AuGeI5 (space group C2/c) / r²SCAN+rVV10 / bulk modulus 10 GPa
hexagonal antiperovskite Ba3SbN (space group P63/mmc) / QSGW / smallest direct gap from quasiparticle self-consistent GW 1.98 eV
Ba4In2Te2S5 (space group P4/mbm) / r²SCAN+rVV10 / atomic volume 29.8 Å3/atom
TiAl2 (space group I41/amd) / DFT-r2SCAN / atomic volume 15.7 Å3/atom; vs measured: TiAl2 (Cmmm): volume 16.09 Å³/atom (diffraction)
NbV2C2 (space group R-3m), F interstitial defect (F_i) / DFT-r2SCAN / binding energy E_b of one inserted F atom 1.58 eV / ΔV on adding one F atom 9.7 Å^3 / change in total cell magnetisation on addition of one fluorine atom 0.00 μ_B
Dy3Ni2B2N3 (space group I4/mmm) / DFT-r2SCAN / enthalpy of formation -1.39 eV per atom
CaIr2B2 (space group Fddd), (110) surface / DFT-r2SCAN / surface energy 1.74 J m-2
Gd4C2I5 (space group Immm), (001) surface / DFT-r2SCAN / vacuum work function 2.92 eV
TiPd2Cu (space group I4/mmm) / DFT-r2SCAN / ρ 9.57 g/cm^3 / energy above the convex hull of competing phases -30 meV per atom / E_coh 4.73 eV per atom / electronic density of states at the Fermi level N(E_F) 0.46 per eV per atom
NaCaLuF6 (space group Imm2) / DFT-HSE06 / calculated direct band gap 9.09 eV / calculated band gap in the presence of spin-orbit coupling 9.01 eV
Ca4MnF10 (space group I4/m) / r²SCAN+U (remark: the magnetic order is undecided) / magnetic moment 0.33 μB per atom
Sb2OSe2 (space group P4/nmm) / DFT-HSE06 / calculated direct band gap 0.15 eV